First-principles data

Calculations on the (010) facet of WP₂ (tungsten diphosphide) [Cmc2₁] (thickness t = 11.1 Å) with SevenNet-l3i5 (machine-learned potential) yield a surface energy γ of 0.78 J/m2. With GGA-PBEsol, we obtain for the (100) surface of WMo [Cmmm] (6.3 Å film) a mean distance to the closest neighbouring atom of 2.591 Å, a distance between the top and bottom atomic planes of the slab of 4.402 Å and a minimum nearest-neighbour distance of 2.588 Å. Calculations on a (100)-oriented Ga₂NAs surface [Pmn2₁] (thickness t = 5.4 Å) with r²SCAN yield an IP of 5.43 eV. Calculations on a (11-20)-oriented HfOTe surface [P3m1] (thickness t = 5.3 Å) with optB88-vdW (remark: doubtful: it includes the strain energy of another functional's geometry) yield a surface energy γ of 0.62 J/m2. Calculations on Si₂CGe [R3m] with GGA-PBEsol yield an a of 3.392 Å, a c lattice constant of 35.69 Å, a ρ of 3.944 g cm⁻³, a mean distance to the closest neighbouring atom of 2.054 Å and a minimum nearest-neighbour distance of 1.887 Å. With MACE-MPA-0 (machine-learned potential), we obtain for Al₂YGdO₆ [R32] a formation enthalpy of -3.43 eV/atom. Calculations on the (110) facet of Nb (niobium) [Im-3m] (thickness t = 7.0 Å) with WC yield a work function φ of 4.97 eV. Experiment gives it a work function of 4.63 eV ((110) face). With PW91, we obtain for a (11-20)-oriented GaInBP₃ surface [P3m1] (thickness t = 3.7 Å) an E_vac − E_CBM of 3.70 eV. With HSE, we obtain for AlGaInSb₃ [Cm] a calculated largest energy gap near the Fermi level of 1.063 eV and a calculated energy of the lowest unoccupied state relative to the highest occupied state of 1.063 eV. With GGA-PBEsol, we obtain for Ta₂O₅ (tantalum pentoxide) [Cmmm] (with -1% equibiaxial strain applied parallel to (001)) an a of 3.807 Å, a unit-cell parameter b of 12.89 Å and a c lattice constant of 3.870 Å. With GGA-PBE, we obtain for a sheet of GeC an IP of 4.84 eV. Calculations on LaSi₂NbO₈ [I-4m2] with GGA-PBE (remark: doubtful: it includes the strain energy of another functional's geometry) yield a formation enthalpy of -2.79 eV/atom. Calculations on W_Hf in delta-hafnium nitride (W doping level: 12.5%) with GGA-PBE yield an electronic density of states near the Fermi level (within about 0.4 eV) of 0.315 states/eV per atom. With GGA-PBEsol, we obtain for the (110) surface of fluorite-type CoSi2 [Fm-3m] (7.5 Å film) an electronic density of states near the Fermi level (within about 0.2 eV) of 0.625 states/eV per atom. Calculations on GeSiO4 [Pmn21] with SevenNet-0 (machine-learned potential) yield a formation enthalpy of -2.12 eV/atom. With PW91, we obtain for the (010) surface of LaBa2TaO6 [C2/m] (12.1 Å film) an E_vac − E_CBM of 1.94 eV. With GGA-PBEsol, we obtain for the (001) facet of TiSiO₄ (titanium orthosilicate) [P2/c] (thickness t = 6.7 Å) an IP of 6.00 eV. Calculations on v_S× (site 4 of 7) in VMo₃S₇Se [Cm] (supercell of 24 atoms) with LDA yield an electronic density of states near the Fermi level (within about 0.4 eV) of 0.346 states/eV per atom. Calculations on a two-dimensional crystal of SnSSe [C2/m] (thickness of 2 layers) with LDA yield an IP of 6.22 eV. With rSCAN, we obtain for a (10-10)-oriented wurtzite indium nitride surface [P6₃mc] (thickness t = 15.5 Å) an IP of 5.40 eV. With MEAM (force field), we obtain for a (0001)-oriented MnFe₂ surface [P-3m1] (thickness t = 17.9 Å) (remark: not the ground state) a surface energy γ of 2.05 J/m2. With GGA-PBEsol, we obtain for NbLaPb₂S₂O₄ [Pmm2] (remark: doubtful: the cell and its end members may not have kept one structure) a Pb₂LaNbO₆–Pb₂LaNbS₆ mixing energy (Pmm2 endmembers as reference) of 136.8 meV per atom. Calculations on the (001) facet of low cristobalite (silica) (thickness t = 7.0 Å) with LDA yield a surface energy γ of 2.34 J/m2. In experiments on SiO2 (amorphous), the mean surface energy is 0.259 J/m² (296 K, surface in air, HF solution calorimetry). Calculations on a (11-20)-oriented ordered Si₀.₅Ge₀.₅ surface [P3m1] (7.9-Å-thick slab passivated with hydrogen) with PBE+rVV10L yield an E_vac − E_CBM of 3.42 eV. Calculations on Sn₃Sr₂BaO₉ [P-3m1] with rigid-ion Morse (force field) yield a mean atomic volume of 13.7 Å3/atom. Calculations on Li₂RbI₃ [Immm] with r²SCAN yield a calculated band-gap energy of 4.26 eV. Calculations on MoSeTe [P6₃mc] with PBE+D3(BJ) yield an a of 3.381 Å, a c lattice constant of 13.14 Å, a ρ of 7.725 g cm⁻³, a mean distance to the closest neighbouring atom of 2.593 Å and a mean interlayer distance of 6.570 Å. With GGA-PBE, we obtain for TiZrSrBaO₆ [I-4] (remark: doubtful: it includes the strain energy of another functional's geometry) a BaSrZr₂O₆–BaSrTi₂O₆ mixing energy (I-42m endmembers as reference) of 5.139 meV per atom. Calculations on N_Si× in ZnSiN₂ (zinc silicon nitride) [P3m1] (36-atom cell, chemical potentials of the pure elements) with PET-OMat-S (machine-learned potential) yield an E_form of 3.23 eV. Calculations on V_P× in ordered Ga₀.₅Al₀.₅P [P-4m2] (32-atom cell, chemical potentials of the pure elements) with GGA-PBEsol yield an E_form of 3.78 eV. With LDA, we obtain for Pb_Mg in CsCl-type ScMg (site fraction 1/16) an electronic density of states near the Fermi level (within about 0.4 eV) of 1.103 states/eV per atom. Calculations on Ga₂S₃ (gallium(III) sulfide) [R-3c] with LDA yield an elastic stiffness constant C44 of 23.06 GPa, a Poisson's ratio (Voigt–Reuss–Hill average) of 0.350, a speed of sound (longitudinal, polycrystalline) of 5.752 km/s, a shear sound speed (polycrystalline) of 2.764 km/s and a Debye temperature from elastic constants of 355.5 K.